First-principles data

When ScVO4 (I41/amd) is measured, the optical gap is 3.49 eV (77 K, lowest band of the luminescence excitation spectrum). When scandium vanadate [Cmcm, #63] is calculated with HISS+SOC, the calculated largest energy gap near the Fermi level is 5.566 eV and the calculated energy gap between occupied and unoccupied states is 5.566 eV.